DFT results

Mg3VO4 (space group P2/m, No. 10)
functional: DFT-HSE06
volume: 9.4 Å³ per atom

Ti3MnO (space group Pm-3m, No. 221)
functional: DFT-r2SCAN
volume: 13.8 Å³ per atom

Cr2Ru2O11 (space group P-1, No. 2)
functional: r2SCAN+U+rVV10
volume: 13.1 Å³ per atom

W4Si3 (space group P4/nmm)
functional: DFT-r2SCAN
volume: 14.3 Å³ per atom

Ga2SnVO4 (space group P21/m, No. 11)
functional: r2SCAN+U+rVV10
volume: 13.3 Å³ per atom

TiVO4 (space group P21, No. 4)
functional: r2SCAN+U
volume: 10.1 Å³ per atom

LaCo2AlO5 (space group P3, No. 143)
functional: r2SCAN+U
volume: 11.4 Å³ per atom

NaBiTc2O6 (space group R32)
functional: SCAN
volume: 11.8 Å³ per atom

La5CoGa2 (space group Pbam, No. 55)
functional: DFT-r2SCAN
volume: 28.9 Å³ per atom

Zn2ZrGeN4 (space group Pm, No. 6)
functional: DFT-r2SCAN
volume: 11.8 Å³ per atom

Y4GaN5 (space group Pmn21)
functional: DFT-r2SCAN
volume: 14.1 Å³ per atom

lanthanum nickel manganite (space group C2, No. 5)
functional: r2SCAN+U
volume: 11.7 Å³ per atom

molybdenum tetrasulfide (space group Pm, No. 6)
functional: r2SCAN+rVV10
volume: 23.5 Å³ per atom

Ni3PdH (space group Pm-3m, No. 221)
functional: DFT-PBEsol
volume: 9.6 Å³ per atom

BaCa2O3 (space group P2/m, No. 10)
functional: DFT-r2SCAN
volume: 16.3 Å³ per atom

MgV2Se4 (space group Cm)
functional: r2SCAN+rVV10
volume: 20.2 Å³ per atom

half-Heusler TiRhSb (space group F-43m, No. 216)
functional: DFT-r2SCAN
volume: 19.0 Å³ per atom

Ag2PtZrO5 (space group Pnma, No. 62)
functional: DFT-r2SCAN
volume: 13.3 Å³ per atom

Mn3Rh4Ge (space group R-3m, No. 166)
functional: DFT-r2SCAN
volume: 14.0 Å³ per atom

AsSe2 (space group P21, No. 4)
functional: DFT-r2SCAN
volume: 27.5 Å³ per atom

CoSiTe4 (space group P21)
functional: r2SCAN+rVV10
volume: 26.4 Å³ per atom

B-vanadium pentoxide (space group C2/c, No. 15)
functional: r2SCAN+U
volume: 10.2 Å³ per atom
experimental value: V2O5 (Pmmn): volume 12.80 Å³/atom (292 K, diffraction)

RbAgF4 (space group I4/mcm, No. 140)
functional: DFT-r2SCAN
volume: 18.3 Å³ per atom

Y2ZrN2S2 (space group Pnma, No. 62)
functional: r2SCAN+rVV10
volume: 17.7 Å³ per atom